| Compound | Space group | Case | Method | Remark | Result | observed |
|---|---|---|---|---|---|---|
| tetragonal strontium cadmium titanium nitride (Sr3CdTiN4) | P4/nmm | - | r2SCAN meta-GGA | - | net magnetic moment μ 0.0 μ_B/atom | - |
| monoclinic strontium beryllium fluoride (SrBe2F6) | P2 | - | HSE06 hybrid DFT | - | atomic volume 13 Å3/atom | - |
| scheelite-type HfSiO4 | - | - | DD-r2SCANH with spin-orbit coupling | - | computed bandgap 7.9 eV | HfSiO4 (amorphous): band gap 6.0 eV |
| hexagonal niobium carbide (NbC) | P63/mmc | - | r2SCAN meta-GGA | - | ΔHf -0.5 eV per atom | NbC (Fm-3m): formation enthalpy -138 kJ/mol, or -0.715 eV/atom (298 K) |
| orthorhombic Cs2NaBi intermetallic | Cmcm | - | DFT (PBE) | - | theoretical density 3.97 g/cm^3; energy above the lowest-energy combination of other phases -13 meV/atom; E_coh 1.64 eV per atom | - |
| YPtSn | P-62m | - | DFT (PBE) | - | theoretical density 10.13 g/cm^3; energy above the lowest-energy combination of other phases -159 meV/atom; E_coh 5.39 eV per atom; density of states at the Fermi level 0.34 per eV per atom | - |
| orthorhombic Ta3O7F | Cmmm | - | r2SCAN meta-GGA | - | B0 256 GPa | - |
| orthorhombic La3GdO4Cl4 | Pmm2 | - | r2SCAN meta-GGA | - | maximum local magnetic moment 6.86 μ_B; μ_0M_s 0.00 T; E(lowest non-FM order) − E(FM) 0.0 meV per magnetic atom | - |
| trigonal lithium aluminum fluoride (Li3AlF6) | P-31m | - | r2SCAN+U | - | atomic volume 9 Å3/atom | - |
| orthorhombic YBO3 | P212121 | - | r2SCAN meta-GGA | - | ΔHf -3.3 eV per atom | - |
| tetragonal niobium palladium hydride (Nb3PdH3) | P4/mmm | element: H | DFT (PBE) | - | hull distance of the fully H-depleted structure 10 meV/atom | - |
| orthorhombic ZrMnFe intermetallic | Imma | - | DFT (PBEsol) | - | atomic volume 14 Å3/atom | - |
| RbVF4 | P4/mbm | - | r2SCAN+U | the magnetic order is undecided | net magnetic moment μ 0.3 μ_B/atom | - |
| monoclinic BaIn2Sn4 intermetallic | Cc | - | DFT (PBE) | - | theoretical density 5.51 g/cm^3; energy above the lowest-energy combination of other phases 42 meV/atom; E_coh 2.97 eV per atom | - |
| orthorhombic cesium chromium vanadium fluoride (CsCrVF6) | Imma | - | r2SCAN+U | - | maximum local magnetic moment 2.50 μ_B; μ_0M_s 0.49 T; absolute value of the spin polarization at EF 100 %; E(lowest non-FM order) − E(FM) 5 meV per magnetic atom | - |
| trigonal TiFeCo2Al2 intermetallic | P3m1 | - | r2SCAN meta-GGA | - | ΔHf -0.5 eV per atom | - |
| orthorhombic YBC | Cmcm | - | r2SCAN meta-GGA | - | modulus of rigidity 79 GPa; modulus of elasticity in tension 196 GPa | - |
| KCoO2 | I-42d | - | HSE06 hybrid DFT | - | maximum local magnetic moment 2.84 μ_B; μ_0M_s 0.00 T; E(lowest non-FM order) − E(FM) -285 meV per magnetic atom | - |
| Mo5Si3C Nowotny phase | - | - | DFT (PBE) | - | atomic volume 13 Å3/atom | - |
| rhombohedral cobalt oxide (CoO2) | R-3m | - | r2SCAN+rVV10 | - | atomic volume 10 Å3/atom | CoO2 (Cm): volume 10.12 Å³/atom (diffraction) |
| monoclinic KC4Bi2 | P21/m | - | r2SCAN+rVV10 | - | computed bandgap 0.0 eV | - |
| orthorhombic EuPdPt intermetallic | Cmcm | - | r2SCAN meta-GGA | - | net magnetic moment μ 2.3 μ_B/atom | - |
| trigonal cesium copper telluride (CsCu3Te2) | P-3m1 | - | r2SCAN meta-GGA | - | ΔHf -0.3 eV per atom | - |
| GeF2 | Pnma | - | r2SCAN+rVV10 | - | atomic volume 18 Å3/atom | GeF2 (P212121): volume 16.73 Å³/atom (diffraction) |